First-principles data

* In4GaAs2Sb3 (Cm): r2SCAN+D3(BJ)-ATM calculated band gap 0.00 eV
* zinc-blende ZnO, (1 1 0)-oriented surface, thickness t = 11.3 Å: HSE06@PBE calculated band gap 2.72 eV; vs measured: bulk ZnO (zinc blende, F-43m): band gap = 3.27 eV
* seifertite (SiO2) (Pbcn): PBE calculated band gap 5.79 eV; vs measured: SiO2 (quartz, P3121): band gap = 9.0 eV (approximate)
* rhombohedral bismuth triselenide (R-3m), 2D sheet, 1L: HSE06@PBE calculated band gap 1.45 eV; vs measured: Bi2Se3 (tetradymite-type layered, R-3m): optical gap = 0.63 eV (few layers, film, 3 layers, optical absorption)
* ordered Hf0.5Zr0.5O2 (Pc), (0 1 0)-oriented surface, thickness t = 5.0 Å: r²SCAN calculated band gap 3.93 eV
* LaYO3 (P3m1), (11-20) surface, 5.7 Å film: PBE0@PBE calculated band gap 4.55 eV
* BaAg2S2 (P-3m1): r²SCAN calculated band gap 1.26 eV
* hafnium dioxide (HfO2), (100)-oriented film, thickness ≈ 10 Å, S substituted for the outermost O: HSE06@PBE calculated band gap 2.64 eV
* CoPtAgAl (F-43m), (1 1 0)-oriented surface, thickness t = 4.3 Å: PBEsol calculated band gap 0.00 eV
* aluminum monoxycarbide (Al2CO) (P-6m2), (11-20)-oriented surface, thickness t = 5.2 Å: HSE06@PBE calculated band gap 2.69 eV
* corundum-type In2O3 (R-3c), (0001) surface, 9.7 Å film: HSE06@PBE calculated band gap 2.86 eV; vs measured: bulk In2O3 (rhombohedral (corundum-type), from the matched diffraction card and hexagonal indexing, R-3c): optical gap = 3.08 eV (powder, UV-visible absorption)
* lithium nitride hydride (Li4NH) (I41/a): PBE0@PBE calculated band gap 3.75 eV
* potassium bismuth sulfide (KBiS2) (R-3m): PBE+D3 calculated band gap 1.42 eV; vs measured: band gap = 1.55 eV (powder, diffuse reflectance)
* scandium niobate (ScNbO4) (I-4m2): HSE06 calculated band gap 3.47 eV; vs measured: ScNbO4 (monoclinic wolframite-type, P2/c): band gap = 4.8 eV (powder, UV-vis diffuse reflectance)
* HfSnS2Se2 (P2/m), 2D sheet, 1L: HSE06 (remark: doubtful: so small a gap may close between the k-points) calculated band gap 0.09 eV
* ordered InSe0.5S0.5 (P-3m1): HSE06 calculated band gap 1.35 eV